Calculated properties

L12 FePd3 (Pm-3m), at a pressure of 7.5 GPa / r2SCAN / lattice constant a 3.814 Å / density 11.23 g/cm³ / mean distance to the nearest neighbour 2.697 Å / shortest distance from Pd to its first shell of neighbours 2.697 Å / longest distance from Pd to its first shell of neighbours 2.697 Å / change in volume -3.592 %; vs experimental value: FePd3 (AuCu3 type, Pm-3m): a = 3.854 Å (296 K, partially ordered, 12% Pd on Fe sites, X-ray powder diffraction)
HgZn3SSe3 (Cm) / HSE06 / lattice constant a 13.48 Å / lattice constant b 4.049 Å / lattice constant c 7.062 Å / density 5.823 g/cm³ / mean distance to the nearest neighbour 2.439 Å / β of the conventional cell 100.0 °
InGaN2 (P3m1), under uniaxial strain of -3% in the [0001] direction / r2SCAN / lattice constant a 3.394 Å / lattice constant c 5.344 Å / density 6.622 g/cm³ / mean distance to the nearest neighbour 1.987 Å / shortest distance from Ga to its first shell of neighbours 1.910 Å / longest distance from Ga to its first shell of neighbours 2.031 Å
Ti2Co (I4/mmm) / r2SCAN / lattice constant a 3.004 Å / lattice constant c 9.605 Å / density 5.926 g/cm³ / mean distance to the nearest neighbour 2.593 Å
calcium tungstate (P2/c), biaxially strained by +0.8% in the (100) plane / r2SCAN / lattice constant a 5.129 Å / lattice constant b 5.760 Å / lattice constant c 5.230 Å / density 6.203 g/cm³ / mean distance to the nearest neighbour 1.908 Å / shortest distance from O to its first shell of neighbours 1.779 Å; vs experimental value: unstrained CaWO4 (scheelite, I41/a): density = 6.1 g/cm³ (single crystal)
strontium telluride (P63/mmc), under uniaxial strain of +2.4% in the [11-20] direction / r2SCAN / lattice constant a 4.662 Å / lattice constant c 8.085 Å / density 4.623 g/cm³ / mean distance to the nearest neighbour 3.371 Å / shortest distance from Te to its first shell of neighbours 3.371 Å / longest distance from Te to its first shell of neighbours 3.391 Å; vs experimental value: unstrained SrTe (rock-salt, Fm-3m): density = 4.83 g/cm³
BaCa2Pb3S6 (C2/m) / r2SCAN / lattice constant a 7.335 Å / lattice constant b 12.65 Å / lattice constant c 7.319 Å / density 5.347 g/cm³ / mean distance to the nearest neighbour 2.888 Å / β of the conventional cell 109.4 °
Cd3Zn4Se7 (R3) / HSE06 / lattice constant a 11.01 Å / lattice constant c 10.21 Å / density 5.358 g/cm³ / mean distance to the nearest neighbour 2.508 Å
MgZnSi2Sb3P (P1), under uniaxial strain of -1.6% in the [001] direction / HSE06 / lattice constant a 6.017 Å / lattice constant b 6.109 Å / lattice constant c 7.000 Å / density 4.312 g/cm³ / mean distance to the nearest neighbour 2.433 Å / shortest distance from Si to its first shell of neighbours 2.265 Å
Cs2MoF5 (P4/mmm) / HSE06 (remark: not the ground state) / lattice constant a 6.755 Å / lattice constant c 4.167 Å / density 3.989 g/cm³ / mean distance to the nearest neighbour 2.329 Å / shortest distance from F to its first shell of neighbours 2.034 Å / longest distance from F to its first shell of neighbours 2.083 Å
KMgBi (P4/nmm), at 4 GPa / r2SCAN / lattice constant a 4.714 Å / lattice constant c 7.976 Å / density 5.104 g/cm³ / mean distance to the nearest neighbour 3.092 Å / shortest distance from K to its first shell of neighbours 3.449 Å / longest distance from K to its first shell of neighbours 3.671 Å; vs experimental value: KMgBi (P4/nmm) at ambient pressure: a = 4.881, c = 8.382 Å
RbMgSb (P4/nmm), at a pressure of 0.5 GPa / r2SCAN / lattice constant a 4.862 Å / lattice constant c 8.486 Å / density 3.833 g/cm³ / mean distance to the nearest neighbour 3.182 Å / shortest distance from Sb to its first shell of neighbours 2.919 Å / longest distance from Sb to its first shell of neighbours 2.919 Å